{"compound": "CsH5P2O8", "space_group": "P-1, no. 2", "method": "DFT-PBEsol", "calculated band gap [eV]": 5.47}
{"compound": "Nb3HfO8", "space_group": "Pmmm", "system": "+2% uniaxial strain along [100]", "method": "DFT-r2SCAN", "calculated band gap [eV]": 0.00}
{"compound": "Ca2AlBiO6", "space_group": "I4/m, no. 87", "method": "DFT-HSE06", "calculated band gap [eV]": 3.05}
{"compound": "ordered PbS0.5Se0.5", "space_group": "R3m, no. 160", "method": "optPBE-vdW", "calculated band gap [eV]": 1.15, "experiment": "PbS0.5Se0.5 (alloy, Fm-3m): band gap 0.33 eV (300 K)"}
{"compound": "NbSi7C8", "space_group": "P3m1", "method": "DFT-r2SCAN", "calculated band gap [eV]": 0.00}
{"compound": "ordered In0.4Al0.6As0.8Sb0.2", "space_group": "Imm2, no. 44", "method": "revPBE0", "calculated band gap [eV]": 1.94}
{"compound": "Na2InBiI6", "space_group": "R3", "method": "B3PW91", "calculated band gap [eV]": 2.66}
{"compound": "LaScO2Se", "space_group": "Cmcm, no. 63", "method": "DFT-HSE06", "calculated band gap [eV]": 3.12}
{"compound": "NaAuTe2", "space_group": "C2/m, no. 12", "system": "+2% biaxial strain in the (001) plane, other dimensions held", "method": "DFT-HSE06", "calculated band gap [eV]": 0.00}
{"compound": "Hg5MgS3Se3", "space_group": "P3m1", "method": "N12", "calculated band gap [eV]": 0.00}
{"compound": "Pb4GaVO8", "space_group": "Cmmm, no. 65", "system": "at 2 GPa", "method": "GAM", "calculated band gap [eV]": 0.98}
{"compound": "hexagonal InGaO3", "system": "+0.75% shear strain between [1-100] and [0001]", "method": "DFT-HSE06", "calculated band gap [eV]": 3.29, "experiment": "unstrained InGaO3 (β-Ga2O3 type, C2/m): band gap 3.3 eV (approximate)"}
{"compound": "Y2InGaAl3As7", "space_group": "Cm, no. 8", "method": "DFT-HSE06", "calculated band gap [eV]": 1.67}
{"compound": "hafnium germanate", "space_group": "Cmmm, no. 65", "method": "DFT-PBEsol", "calculated band gap [eV]": 1.58}
{"compound": "C24Cl16N2", "space_group": "P21/c", "method": "DD-r²SCANH", "calculated band gap [eV]": 3.09}
{"compound": "SrPb5Te6", "space_group": "C2/m, no. 12", "system": "-3% biaxial strain in the (001) plane", "method": "GLLB-SC", "calculated band gap [eV]": 1.63}
{"compound": "SrCa2Te3", "space_group": "C2/c, no. 15", "method": "optPBE-vdW", "calculated band gap [eV]": 1.71}
{"compound": "B8P6SbAs", "space_group": "Amm2", "system": "-1.2% uniaxial strain along [001]", "method": "GW (G0W0 from r²SCAN)", "calculated band gap [eV]": 1.71}
{"compound": "PbHfS3", "space_group": "R3c, no. 161", "system": "-2.4% biaxial strain in the (0001) plane, other dimensions held", "method": "DFT-HSE06", "calculated band gap [eV]": 1.71}
{"compound": "Y2Ga2Se", "space_group": "R-3m, no. 166", "system": "+3% biaxial strain in the (0001) plane", "method": "DFT-r2SCAN", "calculated band gap [eV]": 0.00}
{"compound": "Cu3AgNb4O12", "space_group": "P1, no. 1", "method": "DD-RSH-CAM", "calculated band gap [eV]": 2.41}
{"compound": "Pb2GaO3Br", "space_group": "P4/nmm, no. 129", "system": "at 9 GPa", "method": "DFT-HSE06", "calculated band gap [eV]": 2.52}
{"compound": "Lu6Zn4CdSi", "space_group": "Cmmm", "system": "on the lattice of Sc6Zn4CdSi", "method": "DFT-PBEsol", "calculated band gap [eV]": 0.00}
{"compound": "SmTi2AlN", "space_group": "P4/mmm, no. 123", "method": "LDA (VWN)", "calculated band gap [eV]": 0.00}